Computed values

Task: estimate the r²SCAN+U+rVV10 result for rhombohedral LiTiCl$_3$ (R3c, No. 161).
Answer: volume 20.3 Å^3/atom

Q: What does r2SCAN give for Hf2N2S (P-3m1)?
A: The volume is 14.2 Å^3/atom.

Q: What does r2SCAN give for cubic Cu$_6$SnWS$_8$ (F$\bar{4}$3m, No. 216)?
A: The volume is 19.7 Å^3/atom.

Task: estimate the PBE result for tetragonal La$_2$Ge$_2$Te (I4/mmm, No. 139).
Answer: volume 28.1 Å^3/atom

Q: What does r2SCAN give for rhombohedral thorium nitride fluoride (ThNF) (R$\bar{3}$m, No. 166)?
A: The volume is 15.7 Å^3/atom.

Task: estimate the r2SCAN result for tetragonal zinc silicon diarsenide (ZnSiAs$_2$) (P$\bar{4}$m2, No. 115).
Answer: volume 21.4 Å^3/atom

Q: What does r²SCAN+rVV10 give for triclinic Ba$_2$AsP$_5$ (P1, No. 1)?
A: The volume is 25.1 Å^3/atom.

Task: estimate the r2SCAN result for monoclinic Th$_9$B$_2$C$_4$ (P2/m, No. 10).
Answer: volume 22.3 Å^3/atom

Task: estimate the r²SCAN+rVV10 result for InSiI5 (C2/c).
Answer: volume 42.4 Å^3/atom

Task: estimate the r2SCAN result for rhombohedral ScTiC$_2$ (R$\bar{3}$m, No. 166).
Answer: volume 11.3 Å^3/atom

Task: estimate the r2SCAN result for orthorhombic Ba$_5$PdCdPb (Fmmm, No. 69).
Answer: volume 41.2 Å^3/atom

Q: What does r2SCAN give for tetragonal Lu$_4$Zr$_4$O$_3$ (I4/mmm, No. 139) (without spin polarization)?
A: The volume is 18.4 Å^3/atom.

Measurements on UBi (Fm-3m) find a volume of 32.22 Å³/atom (diffraction).
Task: estimate the PBE result for cubic uranium monobismuthide (UBi) (Pm$\bar{3}$m, No. 221).
Answer: volume 28.2 Å^3/atom

Task: estimate the r2SCAN result for LuMg3 (Pm-3m).
Answer: volume 24.2 Å^3/atom

Q: What does rev-vdW-DF2 give for monoclinic SO$_3$Cl$_2$ (P2$_1$, No. 4)?
A: The volume is 20.0 Å^3/atom.

Q: What does r²SCAN+rVV10 give for RhBi3 (Pnma)?
A: The volume is 26.9 Å^3/atom.

Task: estimate the r²SCAN+rVV10 result for LuSI (Pmmn).
Answer: volume 32.1 Å^3/atom

Q: What does r2SCAN give for rhombohedral OsZn (R$\bar{3}$m, No. 166)?
A: The volume is 14.0 Å^3/atom.

Task: estimate the HSE06 result for triclinic Sm$_4$Fe$_3$TiO$_{12}$ (P$\bar{1}$, No. 2).
Answer: volume 11.7 Å^3/atom

Task: estimate the r2SCAN result for monoclinic CuRhTeSe$_3$ (P2$_1$, No. 4).
Answer: volume 20.1 Å^3/atom

Task: estimate the r²SCAN+rVV10 result for rhombohedral NaGd$_3$As$_2$S$_2$ (R$\bar{3}$m, No. 166).
Answer: volume 24.2 Å^3/atom

Q: What does PBE give for cubic CaIrN (P2$_1$3, No. 198)?
A: The volume is 15.2 Å^3/atom.

Task: estimate the PBE result for rhombohedral Zr$_2$FeOs$_3$ (R$\bar{3}$m, No. 166).
Answer: volume 16.3 Å^3/atom

Measurements on Rb4(O2)3 (I-43d) find a volume of 20.03 Å³/atom (diffraction).
Q: What does r2SCAN give for rhombohedral rubidium sesquioxide (Rb$_4$(O$_2$)$_3$) (R3c, No. 161)?
A: The volume is 19.6 Å^3/atom.